Calculated properties

With vdW-DF3-opt2, we obtain for C15 ZrCr2 [Fd-3m] an isotropic shear modulus of 52.9 GPa, an isotropic Young's modulus of 145 GPa, an isotropic Poisson's ratio of 0.372, an elastic constant C11 of 254 GPa, an elastic constant C12 of 156 GPa and an elastic constant C13 of 156 GPa.
Calculations on wurtzite BeO [P63mc] with vdW-DF-cx yield an isotropic shear modulus of 153 GPa, an isotropic Young's modulus of 369 GPa, an isotropic Poisson's ratio of 0.203, an elastic constant C11 of 425 GPa, an elastic constant C12 of 116 GPa and an elastic constant C13 of 79.9 GPa. Experiment gives BeO (P63mc) a shear modulus of 159.2 GPa, a Young's modulus of 400 GPa (fiber), a Poisson's ratio of 0.26 (ceramic), a C11 of 470 GPa (bromellite), a C12 of 126.5 GPa (bromellite, single crystal) and a C13 of 88 GPa (bromellite).
With SCAN, we obtain for lacunar spinel GaV₄S₈ [F-43m, #216] an isotropic shear modulus of 49.7 GPa, an isotropic Young's modulus of 124 GPa, an isotropic Poisson's ratio of 0.244, an elastic constant C11 of 138 GPa, an elastic constant C12 of 51.8 GPa and an elastic constant C13 of 51.8 GPa.
With r²SCANh, we obtain for PbFeO(BO₃) [Pnma, #62] an isotropic shear modulus of 38.8 GPa, an isotropic Young's modulus of 99.1 GPa, an isotropic Poisson's ratio of 0.278, an elastic constant C11 of 66.6 GPa, an elastic constant C12 of 43.1 GPa and an elastic constant C13 of 70.4 GPa.
With B3LYP, we obtain for B2 MgAg [Pm-3m, #221] an isotropic shear modulus of 30.6 GPa, an isotropic Young's modulus of 78.4 GPa, an isotropic Poisson's ratio of 0.282, an elastic constant C11 of 82.5 GPa, an elastic constant C12 of 48.6 GPa and an elastic constant C13 of 48.6 GPa. When it is measured, the C11 is 85.35 GPa (beta', single crystal, 200 K) and the C12 is 56 GPa (B2, single crystal, 298 K).
Calculations on alpha-Sb₂Te₃ with r²SCAN+rVV10 yield an isotropic shear modulus of 20.2 GPa, an isotropic Young's modulus of 49.8 GPa, an isotropic Poisson's ratio of 0.232, an elastic constant C11 of 77.3 GPa, an elastic constant C12 of 19.4 GPa and an elastic constant C13 of 18.7 GPa. As measured, Sb2Te3 (R-3m) has a shear modulus of 18 GPa (polycrystal, 300 K, resonant ultrasound) and a Young's modulus of 45 GPa (polycrystal, 300 K, resonant ultrasound).
With HSEsol, we obtain for γ-Ge₃N₄ an isotropic shear modulus of 192 GPa, an isotropic Young's modulus of 466 GPa, an isotropic Poisson's ratio of 0.215, an elastic constant C11 of 439 GPa, an elastic constant C12 of 188 GPa and an elastic constant C13 of 188 GPa. Experiment gives Ge3N4 (Fd-3m) a shear modulus of 188 GPa (laser ultrasonics).
With vdW-DF-cx, we obtain for chalcopyrite CuGaTe2 [I-42d] an isotropic shear modulus of 24.6 GPa, an isotropic Young's modulus of 64.1 GPa, an isotropic Poisson's ratio of 0.301, an elastic constant C11 of 74.8 GPa, an elastic constant C12 of 43.5 GPa and an elastic constant C13 of 43.2 GPa. In experiments on it, the Young's modulus is 60.4 GPa (chalcopyrite, ultrasound).
With rVV10, we obtain for ceria (CeO₂) an isotropic shear modulus of 71.4 GPa, an isotropic Young's modulus of 188 GPa, an isotropic Poisson's ratio of 0.318, an elastic constant C11 of 323 GPa, an elastic constant C12 of 97.6 GPa and an elastic constant C13 of 97.6 GPa. Experiment gives it a shear modulus of 82.7 GPa (cubic fluorite, ceramic, ultrasonic shear sound speed and XRD density), a Young's modulus of 249 GPa (fluorite, polycrystal, 298 K), a Poisson's ratio of 0.311 (cubic), a C11 of 403 GPa (Brillouin scattering) and a C12 of 105 GPa (Brillouin scattering).
With MS2, we obtain for TmPO4 [I41/amd] an isotropic shear modulus of 71.4 GPa, an isotropic Young's modulus of 186 GPa, an isotropic Poisson's ratio of 0.306, an elastic constant C11 of 286 GPa, an elastic constant C12 of 36.9 GPa and an elastic constant C13 of 113 GPa. As measured, TmPO4 (I41/amd) has a Young's modulus of 162 GPa (polycrystal, 98% dense) and a Poisson's ratio of 0.303 (polycrystal, 98% dense).
With r²SCANh, we obtain for PdH [Fm-3m, #225] an isotropic shear modulus of 39.6 GPa, an isotropic Young's modulus of 111 GPa, an isotropic Poisson's ratio of 0.403, an elastic constant C11 of 215 GPa, an elastic constant C12 of 179 GPa and an elastic constant C13 of 179 GPa.
With PBE, we obtain for layered perovskite Sr₂RuO₄ an isotropic shear modulus of 61.2 GPa, an isotropic Young's modulus of 160 GPa, an isotropic Poisson's ratio of 0.304, an elastic constant C11 of 227 GPa, an elastic constant C12 of 135 GPa and an elastic constant C13 of 71.1 GPa. As measured, Sr2RuO4 (I4/mmm) has a shear modulus of 66.79 GPa (single crystal, 295 K), a C11 of 232 GPa (single crystal, 300 K, resonant ultrasound spectroscopy), a C12 of 128 GPa (single crystal, 4 K, pulse-echo ultrasound) and a C13 of 71 GPa (300 K, resonant ultrasound spectroscopy).